Calculated properties

When a sheet of ZrHf3Se8 (C2/m) (1 layer) is calculated with PET-OMAD-S+D3(BJ) (machine-learned potential), the energy of cleavage is 0.7 J m-2.
When ScLa (P4/mmm) is calculated with DFT (r2SCAN), the B0 is 36 GPa.
We ran DFT (r2SCAN) on rutile hafnium oxide and found that its calculated smallest direct gap is 4.545 eV. When HfO2 (monoclinic, P21/c) is measured, the smallest direct gap is 5.61 eV (powder, 300 K, diffuse reflectance).
When a Ga dopant on a Cd site (GaCd) in hexagonal cadmium sulfide (1 in 18) is calculated with DFT (PBEsol), the ΔE_sub is 0.7 eV.
When the (11-20) surface of MoAs (P63/mmc) (8.3 Å film) is calculated with MACE-MPA-0 (machine-learned potential), the surface energy is 1.5 J m-2.
We ran DFT (r2SCAN) on Bi2Se (P-3m1) (remark: doubtful) and found that its density of states within about 0.4 eV of the Fermi energy is 0.408 states/eV per atom.
We ran DFT (PBEsol) on InAlS3 (R3c) and found that its hole effective mass (harmonic mean over directions) is 0.652 m_0, its polycrystalline shear modulus in the Voigt-Reuss-Hill approximation is 39.38 GPa, its isotropic Young's modulus in the Voigt–Reuss–Hill (VRH) scheme is 102.8 GPa, its maximum phonon frequency at Γ (simulation cell) is 366.2 1/cm, its energy of mixing ΔE_mix (reference states: Al2S3 and In2S3, both in space group R-3c) is 23.15 meV/atom and its νH is 0.306.
We ran PET-OMAD-S (machine-learned potential) on MoTiC (I-4m2) and found that its volume per atom is 13 Å3/atom.
When a neutral vacant O site (VO) (site 1 of 6) in Ga3InO6 (Cm) (30-atom cell, from the pure elements) is calculated with MACE-MPA-0 (machine-learned potential), the formation enthalpy is 4.6 eV.
When a neutral Pb vacancy (next to 3 S, 1 Se and 2 Te) in Pb4S2SeTe (P2/m) (32-atom cell) is calculated with PW91, the calculated largest Eg near the Fermi energy is 0.525 eV and the calculated occupied-unoccupied gap is 0.000 eV.
We ran DFT (PBEsol) on PdPtGe2 (Pmn2_1) and found that its cell parameter a is 3.652 Å, its b lattice parameter is 5.715 Å, its unit-cell edge length c is 6.135 Å, its theoretical density is 11.59 g/cm3, its avg. NN distance rNN is 2.483 Å and its minimum nearest-neighbour distance is 2.479 Å.
When BiPdHf (I4mm) is calculated with DFT (PBE), the volume per atom is 22 Å3/atom.
When the (001) surface of pyrite-type osmium disulfide (Pa-3) (8.4 Å film) is calculated with DFT (PBEsol), the CBM depth below vacuum is 4.4 eV.
When the (11-20) surface of MgCaS2 (R-3m) (5.7 Å film) is calculated with PET-MAD-S 1.6 (machine-learned potential), the surface energy is 1.1 J m-2.
When Ge substituting for Al (4-fold site) in AlGaNAs (P3m1) (12.5% Ge) is calculated with DFT (PBEsol), the cell parameter a is 3.565 Å, the unit-cell edge length c is 11.92 Å, the d_avg (doped site to nearest atom) is 1.943 Å and the change in cell volume per atom is 0.836 %.
When a S dopant on a Cl site (SCl) in lithium chloride (R-3m) (under +1% of biaxial strain in the (111) plane, 6.25% S) is calculated with PBE+D3(BJ), the net spin magnetisation per cell is 1 μ_B and the highest spin magnetic moment among all atomic sites is 0.464 μ_B.
When the (001) surface of zinc sulfide (P4_2/mnm) (11.4 Å film) is calculated with DFT (PBE), the VBM depth below vacuum is 6.1 eV. Experiment gives ZnS (phase not stated) an ionisation energy of 7.5 eV.
When a (110) film of BYNO (about 9 Å thick, with Se for the outermost O) is calculated with DFT (r2SCAN), the workfunction is 4.2 eV.
We ran DFT (PBE) on the (11-20) surface of bismuth-I (11.5 Å film) (remark: doubtful) and found that its density of states within about 0.2 eV of the Fermi energy is 0.122 states/eV per atom.
When the (110) surface of AlCo2Cr (Fm-3m) (4.0 Å film) is calculated with DFT (PBEsol), the workfunction is 4.9 eV.
We ran SevenNet-l3i5 (machine-learned potential) on the (11-20) surface of Hf2CH (R-3m) (8.2 Å film) and found that its surface energy is 1.9 J m-2.
We ran DFT (PBE) on the (110) surface of body-centered cubic gold (7.0 Å film) and found that its density of states within about 0.2 eV of the Fermi energy is 0.319 states/eV per atom.
When a neutral vacant Sb site (VSb) in InGa2SbBi2 (P3m1) (24-atom cell, from the pure elements) is calculated with DFT-LDA (remark: doubtful: it includes the strain energy of another functional's geometry), the formation enthalpy is 2.5 eV.
When Ge4Si (Imm2) is calculated with HSEsol, the calculated energy band gap is 1.0 eV. In experiments on Ge0.8Si0.2 (alloy, Fd-3m), the band gap is 0.86 eV (single crystal).